Simulation summary

S2W (P6_3/mmc, hexagonal) by PBEsol0 => calculated band-gap energy 2.05 eV [experimental value: band gap 1.3 eV (2H, indirect)]
rutile-type O2Zr (P4_2/mnm, tetragonal), +1% (001) biaxial strain by PBE => calculated band-gap energy 3.60 eV [experimental value: unstrained O2Zr (P21/c): band gap 5.5 eV]
ordered PbS0.5Se0.5 (R-3m, rhombohedral) by PBE => calculated band-gap energy 0.58 eV [experimental value: PbS0.5Se0.5 (alloy, Fm-3m): band gap 0.33 eV (300 K)]
Al2AsInP2 (Imm2, orthorhombic) by GW (G0W0 from PBEsol) => calculated band-gap energy 1.80 eV
MgSSeSn (P-6m2, hexagonal), 3 GPa by LDA (remark: doubtful: the gap is so narrow that the bands may be crossed or inverted) => calculated band-gap energy 0.06 eV
Li3NbS4 (P-43m, cubic) by r²SCAN => calculated band-gap energy 3.07 eV
O6Sn5 (P2_1/c, monoclinic), +2.4% strain applied along the [001] axis by PBE0 => calculated band-gap energy 3.08 eV
GaAlNP (Pmm2) by rSCAN => calculated band-gap energy 0.00 eV
MgSiO3 (Imm2), started as Cm by MS2 => calculated band-gap energy 5.13 eV [experimental value: MgSiO3 (enstatite, Pbca): band gap 8.8 eV (300 K, normal-incidence specular reflectance)]
GeO2Pb (P4/nmm, tetragonal) by HSE06@PBE => calculated band-gap energy 1.99 eV
O6Sr2TiZr (P4/mcc, tetragonal), +2% (001) biaxial strain by PBE => calculated band-gap energy 2.54 eV
CdI2-type HfS2, +2% strain applied along the [1-100] axis by HSE06@PBE => calculated band-gap energy 1.75 eV [experimental value: unstrained HfS2 (P-3m1): band gap 1.96 eV]